Computed values

GGA-PBE gives a neutral selenium antisite on the sulfur site (SeS) in Cd3 S1 Se2 [#164] (periodic cell with 24 atoms) a mean density of states in a window of roughly ±0.4 eV centred on EF of 0.140 states/eV per atom. HSE06@PBE predicts that a neutral oxygen vacancy (VO) in Hf1 O2 [#137] (periodic cell with 24 atoms) has a calculated largest gap near EF of 3.550 eV and a calculated ε(lowest unoccupied) − ε(highest occupied) of 2.315 eV. Experiment gives Hf1 O2 (phase not stated) a band gap of 6.0 eV (gate dielectric). GGA-PBE predicts that Au [Im-3m] (remark: doubtful) has a mean density of states in a window of roughly ±0.4 eV centred on EF of 0.281 states/eV per atom. PBE0@PBE gives Y2O3 [R-3c] a calculated smallest direct gap of 7.060 eV. Experiment gives Y2O3 (cubic, Ia-3) a band gap of 5.6 eV. LDA predicts that a tellurium-on-antimony substitution (TeSb) in Al1 As2 In2 Sb1 [#156] (biaxially strained by -1.6% in the ordered crystal's own (0001) plane, 1 out of 4) (remark: doubtful: it includes the strain energy of another functional's geometry) has a ΔE_sub of 0.03 eV. LDA gives a (11-20) film of CdGeN2 (about 8 Å thick (on the ordered crystal's own axes), with Pb for the outermost Cd) an ionization potential of 4.95 eV. HSE03 gives a chlorine-on-sulfur substitution (ClS) in ordered GaSe0.5S0.5 [#187] (1 out of 8) (remark: doubtful) a total spin moment per cell of 0.500 Bohr magnetons and a max. atomic spin moment ms of 0.041 Bohr magnetons. WC gives a two-dimensional crystal of Br1 Co1 S1 [#59] (1L) a vacuum work function of 5.58 eV. PET-MAD-S 1.6+D3(BJ) (machine-learned potential) gives a (11-20)-oriented surface of CuPt-ordered InP0.5As0.5 [#160] (6.3 Å thick film) a surface energy per unit area of 0.82 J/m². r²SCAN gives the (11-20) surface of NiCu3 [R-3m] (3.7 Å film) a magnetic moment of 0.16 Bohr magnetons per atom. GGA-PBE gives a (110)-oriented surface of F2 La1 N2 Ta1 [#36] (3.7 Å thick film) a calculated smallest direct gap of 2.792 eV. GGA-PBEsol gives neutral interstitial hydrogen (H_i) in rock salt TaC [#225] (32-atom simulation cell, Ta-rich chemical potentials) (remark: doubtful: it includes the strain energy of another functional's geometry) a defect formation energy of 1.71 eV. PET-OMat-S (machine-learned potential) predicts that the (010) surface of Nb2Cr2CN [P21/m] (7.6 Å film) has a surface energy per unit area of 2.69 J/m². r²SCAN predicts that a (11-20)-oriented surface of Fe1 Se1 [#194] (7.4 Å thick film) (remark: doubtful) has a vacuum work function of 4.93 eV. In experiments on Fe1 Se1 (P4/nmm), the work function is 5.05 eV (on the (001) face, by laser photoemission, on a cleaved crystal). GGA-PBE predicts that CuInGe2O6 [R3] has a formation energy from the elements of -1.37 eV per atom. r²SCAN predicts that the (101) surface of Ca3Cu2O4Cl2 [I4/mmm] (11.5 Å film) has a vacuum work function of 5.23 eV. LDA gives the neutral aluminum self-interstitial (Al_i) in ordered In0.2Al0.8P [#8] (30-atom cell, chemical potentials of the pure elements) (remark: doubtful: it includes the strain energy of another functional's geometry) a defect formation energy of 3.22 eV. GGA-PBE gives the (110) surface of PbSn4SeTe4 [I4mm] (12.8 Å film) a surface energy per unit area of 0.05 J/m². GGA-PBEsol gives Fe3 Mn1 [#65] (remark: without LO-TO splitting) a top zone-centre optical mode of 334 cm-1. LDA predicts that the (100) surface of TiAg [P4/nmm] (4.3 Å film) has an average distance from each atom to its closest neighbor of 2.646 Å, a film thickness t from the outermost nuclear positions of 2.908 Å and a shortest interatomic contact of 2.426 Å. PBE0@PBE predicts that rhombohedral MoS2 has a calculated band gap of 1.88 eV. GGA-PBE gives a (11-20)-oriented surface of C1 Ge1 Si1 Sn1 [#156] (3.7 Å thick film) (remark: doubtful: it includes the strain energy of another functional's geometry) a surface energy per unit area of 0.75 J/m². rev-vdW-DF2 gives rhombohedral CrCl3 [R-3] a calculated band gap of 1.60 eV. Measurements on it find an optical gap of 1.76 eV (single crystal, low-temperature absorbance). GGA-PBEsol predicts that the (010) surface of TaNbB2 [Amm2] (8.2 Å film) has an average distance from each atom to its closest neighbor of 2.073 Å, a film thickness t from the outermost nuclear positions of 6.400 Å and a shortest interatomic contact of 1.789 Å. GGA-PBE predicts that rock salt LiCl has a static dielectric constant of 15.2. Experiment gives it a static permittivity of 11.05 (298 K, at 2 MHz). GGA-PBEsol predicts that the (001) surface of W3Ge2Si4 [C2/m] (18.0 Å film) has a surface energy per unit area of 2.92 J/m². GGA-PBEsol gives Cd3HgTe4 [P-43m] an arithmetic mean of the Voigt and Reuss shear moduli of 13.86 GPa, a VRH Young's modulus of 37.42 GPa, an alloy formation enthalpy from the F-43m parent compounds CdTe and HgTe of 3.370 meV per atom, an isotropic Poisson ratio (VRH) of 0.350, a polycrystalline longitudinal elastic wave velocity vl of 3.076 km s⁻¹ and a transverse elastic wave velocity in the polycrystal of 1.478 km s⁻¹. MACE-MPA-0 (machine-learned potential) gives a (110)-oriented surface of B2 MgRh (11.0 Å thick film) a surface energy per unit area of 1.48 J/m². GGA-PBE gives O8 Si1 Sn1 Ti2 [#119] a density of 4.614 g/cm^3, an average distance from each atom to its closest neighbor of 1.824 Å, an a-axis length of 6.433 Å, a unit-cell edge length c of 6.444 Å and an average bond length from Ti to its 4 closest atoms of 1.988 Å. PBE+D3(BJ) predicts that MoSTe [P3m1] has a calculated band gap of 0.00 eV. GGA-PBE predicts that the (100) surface of Ga4AlP5 [I-4m2] (3.9 Å film) has a surface energy per unit area of 0.60 J/m². PET-OMAD-S (machine-learned potential) gives a (11-20)-oriented surface of ordered Cd0.5Hg0.5Te [#160] (9.4 Å thick film) a surface energy per unit area of 0.20 J/m².